## Ge2InRbSn3 in Pc, no. 7
r²SCAN results
volume: 31.8 Å³ per atom

## BaRu4O8 in I4/m
r²SCAN results
volume: 11.6 Å³ per atom

## Co2Gd in Fd-3m, no. 227
r²SCAN results
volume: 15.6 Å³ per atom

## antimony nitride in P6_3mc, no. 186
r²SCAN results
volume: 21.8 Å³ per atom

## dysprosium orthogallate in R3m, no. 160
r²SCAN results
volume: 12.4 Å³ per atom

## NaZn2AlTe4 in I-42m
r2SCAN+rVV10 results
volume: 31.0 Å³ per atom

## BaHf6N9Sr2 in P-31m, no. 162
PBEsol results
volume: 13.3 Å³ per atom

## As2La16O16Se2Te3 in Immm, no. 71
r2SCAN+rVV10 results
volume: 21.9 Å³ per atom

## Mn2N4WZn in Pmn2_1, no. 31
HSE06 results
volume: 12.8 Å³ per atom

## tetragonal Mo2B in I4/mcm
r²SCAN results
volume: 12.1 Å³ per atom
experiment: volume = 12.15 Å³/atom (diffraction)

## F8MoNb in Cmmm, no. 65
r2SCAN+U+rVV10 results
volume: 12.4 Å³ per atom

## BaTe5Y2Zn in I4/mcm, no. 140
r²SCAN results
volume: 31.4 Å³ per atom

## Al4InN5 in P2_1, no. 4
r2SCAN+rVV10 results
volume: 11.2 Å³ per atom

## Au6Li4RhSi6 in Im-3m, no. 229
r²SCAN results
volume: 15.5 Å³ per atom

## CuGe3Si in P-3m1
SCAN results
volume: 19.7 Å³ per atom

## rhodium vanadate in P2/c, no. 13
SCAN results
volume: 9.8 Å³ per atom